Computed values

## Hf3NbSi8Ti4 (space group No. 25)
PET-OMat-S (machine-learned potential) results
volume: 16.1 Å³/atom

## B1 CZr
r2SCAN+D3(BJ)-ATM results
volume: 13.0 Å³/atom
lab value: volume = 12.98 Å³/atom (298 K, diffraction)

## TiNiSi2 (space group Pmmn)
PBEsol results
volume: 13.0 Å³/atom

## MgCd2SeTe2 (space group P3m1)
MACE-MPA-0 (machine-learned potential) results
volume: 33.6 Å³/atom

## TiMoSi4 (space group F222)
PBEsol results
volume: 13.5 Å³/atom

## HfO8Ti2Zr (space group No. 3)
PBEsol results
volume: 12.7 Å³/atom

## ferroelectric orthorhombic HfO2
MACE-MPA-0 (machine-learned potential) results
volume: 11.2 Å³/atom
lab value: HfO2 (P21/c): volume = 11.53 Å³/atom (diffraction)

## Ca2O6RuZr (space group No. 87)
SevenNet-0 (machine-learned potential) results
volume: 12.7 Å³/atom